Simulation summary

According to EAM (force field), CuAl [#221] (using the NiAl cell parameters) has a shear modulus (Hill average) of 24.93 GPa, a Young's modulus (Hill average) of 67.11 GPa, an elastic constant C11 of 77.83 GPa, an elastic constant C12 of 70.00 GPa, an elastic constant C44 of 65.52 GPa and a Poisson's ratio (Hill average) of 0.346. Experiment gives unstrained CuAl (C2/m) a Young's modulus of 155 GPa.

At the SevenNet-0 (machine-learned potential) level, PtRh2Ni3Al6 [#25] (remark: doubtful: it relaxed to a cell whose proportions differ from the given one's by over 8%) shows a shear modulus (Hill average) of 26.77 GPa and a Young's modulus (Hill average) of 76.11 GPa.

At the DFT (r2SCAN) level, cinnabar HgTe shows a shear modulus (Hill average) of 9.69 GPa, a Young's modulus (Hill average) of 23.35 GPa, an elastic constant C11 of 24.32 GPa, an elastic constant C12 of 2.71 GPa, an elastic constant C13 of 8.51 GPa and an elastic constant C33 of 34.96 GPa. In the lab, HgTe (F-43m) shows a shear modulus of 14.7 GPa and a Young's modulus of 39.4 GPa (290 K, Hill average from single-crystal stiffnesses).

At the DFT (PBE) level, BaCd2P2 [P-3m1] (on the lattice of BaCd2As2) shows a shear modulus (Hill average) of 26.37 GPa, a Young's modulus (Hill average) of 63.01 GPa, an elastic constant C11 of 71.58 GPa, an elastic constant C12 of 12.99 GPa and an elastic constant C13 of 17.51 GPa.